First-principles data

Q: What does rVV10 give for C12H4I4O2S4 (space group P-1)?
A: The volume is 17 Å³/atom.
Experimentally, it has a volume of 17.76 Å³/atom (300 K, diffraction).

Task: estimate the r2SCAN-L result for cubic Ge3Sn (space group Fm-3m, cubic).
Answer: volume 21 Å³/atom